Simulation summary

r²SCAN gives K2V2Br5F in P21 a calculated density of 3.50 g cm⁻³, a formation energy with respect to competing phases of 32 meV per atom and an atomization energy per atom of 3.67 eV atom⁻¹.
r²SCAN predicts that Y$_2$ZrO$_4$S in R$\bar{3}$m has a shear modulus μ of 79 GPa and a Young's modulus (Y) of 203 GPa.
r2SCAN+rVV10 gives Rb2SiH6 in Fm-3m a calculated density of 2.63 g cm⁻³, a formation energy with respect to competing phases of -54 meV per atom and an atomization energy per atom of 2.55 eV atom⁻¹.
r²SCAN predicts that Mg$_2$Ni$_3$O$_5$ (magnesium nickel oxide) in C2/m has a maximum atomic magnetic moment μ$_{max}$ of 1.60 μ_B, a magnetic polarization J of 0.00 T and an energy by which FM order is favored over the best competing order of -97.6 meV per magnetic atom.
r²SCAN gives KAlSiS$_4$ in P422 a calculated density of 2.01 g cm⁻³, a formation energy with respect to competing phases of 10 meV per atom and an atomization energy per atom of 4.23 eV atom⁻¹.
r2SCAN+rVV10 gives Y$_2$ThGeSe$_3$ in Cc an average volume per atom of 24 Å^3/atom.
r²SCAN gives cobalt pyroborate (Co$_2$B$_2$O$_5$) in P$\bar{1}$ an average volume per atom of 10 Å^3/atom. In the lab, it shows a volume of 9.05 Å³/atom (diffraction).
GGA-PBE predicts that TaOs in Pmma has a calculated density of 18.93 g cm⁻³, a formation energy with respect to competing phases of 37 meV per atom, an atomization energy per atom of 8.50 eV atom⁻¹ and an electronic DOS g(E$_F$) of 0.90 per eV per atom.
r²SCAN gives K$_2$CuSb (potassium copper antimonide) in Cmcm a calculated density of 3.37 g cm⁻³, a formation energy with respect to competing phases of 15 meV per atom and an atomization energy per atom of 2.45 eV atom⁻¹.
r2SCAN+rVV10 gives Tl$_3$PbF$_5$ (thallium lead fluoride) in P4/nmm a formation energy of -2.1 eV atom⁻¹.
HSEsol predicts that Rb$_2$CuInCl$_6$ (rubidium copper indium chloride) in Cc (no spin) has a calculated bandgap energy of 2.6 eV.
r2SCAN+rVV10 gives Hg2PtSe2 in Pbam a net spin moment of 0.0 μB/atom.
r²SCAN gives VMo$_4$AlB$_2$ (vanadium molybdenum aluminum boride) in I4/mcm a calculated density of 8.02 g cm⁻³, a formation energy with respect to competing phases of 66 meV per atom, an atomization energy per atom of 5.83 eV atom⁻¹ and an electronic DOS g(E$_F$) of 0.44 per eV per atom.
GGA-PBE gives ScAlN$_2$ (scandium aluminum nitride) in R$\bar{3}$m a calculated density of 4.16 g cm⁻³, a formation energy with respect to competing phases of 172 meV per atom and an atomization energy per atom of 5.99 eV atom⁻¹.
r2SCAN+U predicts that BiMnTaO$_6$ (bismuth manganese tantalum oxide) in P312 has an average volume per atom of 13 Å^3/atom.
r2SCAN+rVV10 predicts that CdZnS$_2$ (cadmium zinc sulfide) in Pmc2$_1$ has a net spin moment of 0.0 μB/atom.
HSE predicts that KAgF4 in I4/mcm has an average volume per atom of 17 Å^3/atom. When it is measured, the volume is 16.17 Å³/atom (diffraction).
r2SCAN+U gives Mn$_2$F$_5$ (manganese fluoride) in Imma a maximum atomic magnetic moment μ$_{max}$ of 4.08 μ_B, a magnetic polarization J of 0.00 T and an energy by which FM order is favored over the best competing order of -6 meV per magnetic atom.
r2SCAN+U+rVV10 predicts that BaCrO3 in Cc has a formation energy of -2.6 eV atom⁻¹.
r2SCAN+rVV10 gives LiAuCl$_2$ (lithium gold chloride) in P4$_2$/mcm an average volume per atom of 25 Å^3/atom.
r²SCAN gives CoSn in P6/mmm (remark: the magnetic order is undecided) a net spin moment of 0.0 μB/atom.
r²SCAN gives A15 V$_3$Al a calculated density of 5.26 g cm⁻³, a formation energy with respect to competing phases of 96 meV per atom, an atomization energy per atom of 4.58 eV atom⁻¹ and an electronic DOS g(E$_F$) of 0.90 per eV per atom.
r2SCAN+D3 predicts that Mg$_2$V$_2$O$_5$(OH)$_3$ in P1 has a formation energy of -2.3 eV atom⁻¹.
GGA-PBE gives CuMnS$_2$ (copper manganese sulfide) in I$\bar{4}$2d a net spin moment of 1.0 μB/atom.
r2SCAN+U predicts that Ba2CoGeO6 in P21 has an average volume per atom of 17 Å^3/atom.
r2SCAN+rVV10 gives Ra$_2$LuBiO$_6$ (radium lutetium bismuth oxide) in Fm$\bar{3}$m an average volume per atom of 16 Å^3/atom.
r2SCAN+U predicts that TlMoF$_4$ (thallium molybdenum fluoride) in I4$_1$md has a maximum atomic magnetic moment μ$_{max}$ of 1.61 μ_B, a magnetic polarization J of 0.00 T and an energy by which FM order is favored over the best competing order of -21 meV per magnetic atom.
r²SCAN gives Tl$_2$AuCrF$_6$ (thallium gold chromium fluoride) in Fm$\bar{3}$m a r²SCAN-calculated μ_0M_s of 0.00 T.
r2SCAN+rVV10 predicts that Ba$_6$PtI$_{10}$ (barium platinum iodide) in P$\bar{1}$ has an average volume per atom of 46 Å^3/atom.
r2SCAN linear response gives Sr$_2$ReTcO$_6$ (strontium rhenium technetium oxide) in R$\bar{3}$ (transition: Curie) a linear-response Curie–Weiss temperature Θ$_{CW}$ of -1046 K and a magnon bandwidth from linear-response theory of 304 meV.
HSE predicts that Li$_2$SrTiO$_4$ (lithium strontium titanium oxide) in I$\bar{4}$2m has a calculated bandgap energy of 6.5 eV.
r2SCAN+U gives CsCoO$_2$ (cesium cobalt oxide) in I4$_1$22 a formation energy of -1.4 eV atom⁻¹.